First-principles data

[LDA] Sr2ZrSnO6 [I4/m], -1.6% uniaxial strain along [001]: total energy per atom referenced to zero strain = 3.268 meV per atom, σ_uniaxial (tensile > 0) = -5.089 GPa
[PET-OMAD-S (machine-learned potential)] ordered CuS0.75Se0.25 [P3m1]: B_0 = 88 GPa
[AM05] ordered W0.625Mo0.375 [P2], at a pressure of 12 GPa: atomic volume = 15.0 Å³ per atom
[r2SCAN] Ag3SbO3 [I-43m]: calculated direct gap E_g,dir = 0.210 eV
[HSE06] In4P2AsSb [P-4m2], +1.5% biaxial strain parallel to (001), zero out-of-plane strain: calculated direct gap E_g,dir = 0.290 eV
[r2SCAN] BaAu2 [P6/mmm]: formation energy per atom = -0.83 eV per atom
[PBEsol] LiPd2Cd [Fm-3m]: atomic volume = 15.1 Å³ per atom
[r²SCAN+D3(BJ)-ATM] CdI2-type HfS2, -1% strain applied along the [1-100] axis: atomic volume = 22.4 Å³ per atom
[HSE06@PBE] ordered W0.5Mo0.5O2 [Cm]: calculated direct gap E_g,dir = 2.145 eV
[LDA] InGa2AlAs4 [Cm], -0.75% strain applied along the [001] axis: maximum first-shell bond length around arsenic = 2.600 angstrom, mean transverse normal strain = 0.197 %
[GFN1-xTB (tight binding)] willemite-II Si3N4 [I-43d], at a pressure of 8 GPa (remark: without LO-TO splitting): highest Γ-point phonon frequency = 797 1/cm [experiment: Si3N4 (P63/m) at ambient pressure: highest zone-centre phonon = 1047 cm⁻¹ (Raman)]
[PBE+D3(BJ)] BiVN2Br2 [Amm2]: formation energy per atom = 0.54 eV per atom
[MACE-MPA-0 (machine-learned potential)] HfMo3N4 [P2/m], -1% isotropic strain within the (001) plane: total energy per atom referenced to zero strain = 3.908 meV per atom, mean in-plane stress σ_∥ (positive = tensile) = -6.076 GPa
[PBE] fluorite-type CoSi2 [Fm-3m], -1.5% biaxial strain in the (001) plane: atomic volume = 12.7 Å³ per atom [experiment: unstrained CoSi2 (Fm-3m): volume = 12.87 Å³/atom (diffraction)]
[LDA] MnCoPd6 [P4/mmm]: total magnetic moment per atom = 0.95 μ_B/atom
[r²SCAN+D3(BJ)] BiSbSe3, sheet (remark: doubtful): electron affinity = 4.94 eV
[PBEsol] Ru4IrNi3 [Fmm2], -3% isotropic strain within the (010) plane: cell parameter a = 5.106 angstrom, b-axis lattice constant = 8.488 angstrom, lattice parameter c = 8.873 angstrom, ρ = 13.34 g/cm3, ⟨d_NN⟩ = 2.530 angstrom, distance from iridium to the closest atom in its first coordination shell = 2.547 angstrom
[SevenNet-l3i5 (machine-learned potential)] LaYAl2O6 [P4/mmm]: atomic volume = 10.7 Å³ per atom
[PBEsol] wurtzite GaN [P63mc]: cell parameter a = 3.183 angstrom, lattice parameter c = 5.186 angstrom, ρ = 6.113 g/cm3, ⟨d_NN⟩ = 1.946 angstrom, shortest interatomic distance involving Ga = 1.946 angstrom [experiment: a = 3.19, c = 5.177 Å (hexagonal, polycrystal, powder X-ray diffraction), density = 6.15 g/cm³ (wurtzite, 300 K)]
[PBE] Mo3Cr3Ge2 [R32] (remark: doubtful: it includes the strain energy of another functional's geometry): formation energy per atom = -0.08 eV per atom
[PET-OMat-S (machine-learned potential)] MgCdZn2O4 [Amm2], -1.6% strain applied along the [010] axis: total energy per atom referenced to zero strain = 1.039 meV per atom, σ_uniaxial (tensile > 0) = -1.470 GPa
[PET-OMAD-S (machine-learned potential)] ZnLu2S4 [Fd-3m]: lowest optical-branch frequency at the BZ center (negative for an imaginary mode) = 49.15 1/cm
[PBEsol] MnPtNi6 [P4/mmm], +1% uniaxial strain along [110]: cell parameter a = 3.572 angstrom, lattice parameter c = 7.073 angstrom, ρ = 11.08 g/cm3, ⟨d_NN⟩ = 2.485 angstrom, distance from nickel to the closest atom in its first coordination shell = 2.476 angstrom, maximum first-shell bond length around nickel = 2.552 angstrom
[LDA] InBi [P4/nmm]: near-Fermi-level density of states (DOS, window half-width ≈ 0.2 eV) = 0.272 states/eV per atom